Q: What does r²SCAN+rVV10 give for the neutral Cs vacancy (V_Cs) (18-fold site) in rhombohedral Cs3Li3As2 in R-3m (32-atom cell, from the pure elements) (remark: doubtful: it includes the strain energy of another functional's geometry)?
A: The formation energy is 1.99 eV.

Q: What does optB88-vdW give for the neutral La vacancy (V_La) (10-fold site) in rhombohedral La3Pt2 in R-3 (30-atom cell, La-rich) (remark: doubtful: it includes the strain energy of another functional's geometry)?
A: The formation energy is 0.85 eV.

Task: estimate the rVV10 result for a 2D sheet of rhombohedral In2S2Se in R-3m (2 layers) (remark: doubtful: the cells may differ in a second way, such as a distortion that only some of them made, so their differences needn't come from the stated change).
Answer: ionization potential 6.45 eV

Q: What does PBEsol give for substitutional Pt on the Al site (Pt_Al) in tetragonal copper aluminum ditelluride in I-42d (1 in 10) (remark: doubtful)?
A: The net spin moment of the cell is 0.138 μB and the largest spin moment on one atom is 0.034 μB.

Q: What does r²SCAN give for a neutral Mg interstitial in KNaMg2P2 in P4mm (24-atom cell)?
A: The largest shift of a host atom is 1.736 Å.

Task: estimate the SCAN+rVV10 result for a (110)-oriented surface of bialkali antimonide CsK2Sb (6.0 Å film).
Answer: electron affinity 1.74 eV
As measured, CsK2Sb (cubic, Fm-3m) has an electron affinity of 1.1 eV (p-type photocathode).

Task: estimate the r²SCAN result for Sn substituting for Mg (next to 3 Ag, 4 Au, 6 Mg and 1 Rh) in Mg4RhAu2Ag in R-3m (1 in 16).
Answer: density of states within about 0.4 eV of the Fermi level 0.287 states/eV per atom

Task: estimate the LDA result for Cd2Hg2ZnS5 in I-4m2.
Answer: formation energy -0.59 eV per atom

Q: What does r²SCAN give for a (100)-oriented surface of tetragonal BaAu2InSn in I-4m2 (6.9 Å film)?
A: The mean distance to the nearest neighbour is 2.907 Å, the distance between the film's outermost nuclei is 4.962 Å and the shortest distance between two atoms is 2.717 Å.

Task: estimate the MACE-MPA-0 (machine-learned potential) result for the neutral Se self-interstitial (Se_i) in monoclinic lithium hydrogen selenide in Cc (72-atom cell, from the pure elements).
Answer: formation energy 0.69 eV

Q: What does PBEsol give for substitutional Ge on the Sn site (Ge_Sn) in kesterite CZTSe (1 in 4) (remark: doubtful: the k-points may have missed a band edge, or a crossing of bands)?
A: The calculated gap between filled and empty levels is 0.033 eV.

Q: What does PBEsol give for monoclinic MgAu3Zn4 in C2/m?
A: The formation energy is -0.27 eV per atom.

Task: estimate the PBEsol+DMFT result for a (11-20) slab of ruthenium monoboride (about 7 Å thick, with Os for the outermost Ru).
Answer: largest lasting moment of a d shell in the paramagnet 0.099 μB, largest instantaneous moment of a d shell 1.510 μB and mass enhancement of the quasiparticles 1.063

Task: estimate the TASK result for the neutral Y vacancy (V_Y) in tetragonal YSc2In3N6 in P4/mmm (48-atom cell).
Answer: net spin moment of the cell 3 μB and largest spin moment on one atom 0.343 μB

Task: estimate the PBEsol result for trigonal Ti5Cu3Al2 in P3m1.
Answer: density of states within about 0.4 eV of the Fermi level 0.843 states/eV per atom

Task: estimate the r²SCAN result for the neutral Co vacancy (V_Co) in rhombohedral Co2Pd3 in R-3m (35-atom cell).
Answer: mean outward shift of the defect site's first shell of neighbours 0.042 Å

Q: What does r²SCAN+rVV10 give for a neutral Rh-on-Ti antisite (Rh_Ti) in tetragonal TiWRh3Co3 in P-4m2 (32-atom cell)?
A: The density of states within about 0.4 eV of the Fermi level is 0.929 states/eV per atom.

Task: estimate the r²SCAN result for substitutional Cl on the Se site (Cl_Se) (site 4 of 5) in monoclinic Ge7SSe5Te in Cm (1 in 15) (remark: doubtful: this method may have relaxed the cell to another structure than the given one).
Answer: calculated widest gap near the Fermi level 0.452 eV

Q: What does r²SCAN give for rhombohedral SnSSe in R3m?
A: The calculated widest gap near the Fermi level is 0.926 eV and the calculated gap between filled and empty levels is 0.926 eV.
Experimentally, SnSSe (alloy, P-3m1) has a band gap of 1.59 eV (nanostructure, diffuse reflectance).

Q: What does HSE12 give for the (010) surface of KCNSe in P21/c (7.5 Å film)?
A: The calculated smallest direct gap is 4.982 eV.

Q: What does HSE06 give for a (110)-oriented surface of tetragonal Hf4TiZn5 in P4/mmm (6.8 Å film)?
A: The calculated band gap is 0.00 eV.

Task: estimate the BLYP result for substitutional Au on the Pt site (Au_Pt) (11-fold site) in trigonal Pt2Ge in P31m (1 in 18) (remark: doubtful: it includes the strain energy of another functional's geometry).
Answer: substitution energy 0.42 eV

Task: estimate the PBEsol result for a (100) film of RhCo2Pt (about 7 Å thick, with Ru for the outermost Co).
Answer: density of states within about 0.2 eV of the Fermi level 1.489 states/eV per atom, spin polarisation near the Fermi level -10.63 % and largest spin moment on one atom 1.718 μB

Task: estimate the HSE06 result for a (110)-oriented surface of monoclinic Ba2Ir3O8 in C2/m (16.7 Å film).
Answer: calculated band gap 0.00 eV

Task: estimate the HSE06 result for a (110)-oriented surface of monoclinic Y3Cu4Zn2 in C2/m (3.9 Å film).
Answer: calculated band gap 0.00 eV

Q: What does PET-MAD-S 1.6 (machine-learned potential) give for tetragonal Sr3Mg4La in P4/mmm?
A: The volume is 35.6 Å³ per atom.

Q: What does HSE06 give for rhombohedral Ba2AuSi in R3m (remark: doubtful: it includes the strain energy of another functional's geometry)?
A: The formation energy is -0.54 eV per atom.

Task: estimate the r²SCAN+rVV10 result for a 2D sheet of monoclinic NbS2Br2 in C2/m (3 layers).
Answer: ionization potential 5.82 eV

Task: estimate the optB88-vdW result for a neutral Mg-on-Rh antisite (Mg_Rh) in rhombohedral MgRh3Zn2O8 in R-3m (28-atom cell).
Answer: density of states within about 0.4 eV of the Fermi level 0.614 states/eV per atom

Q: What does LDA give for a (010)-oriented surface of orthorhombic Sr2IrAuIn4 in Amm2 (4.5 Å film)?
A: The calculated band gap is 0.00 eV.

Q: What does r²SCAN+D3(BJ) give for a sheet of 2H-MoSSe in P63mc (2 layers)?
A: The cleavage energy is 0.50 J/m².

Task: estimate the PBEsol result for substitutional P on the N site (P_N) (site 6 of 6) in monoclinic Sc2In3GaN6 in Cm (1 in 24) (remark: doubtful: the cell isn't fully relaxed).
Answer: substitution energy 2.84 eV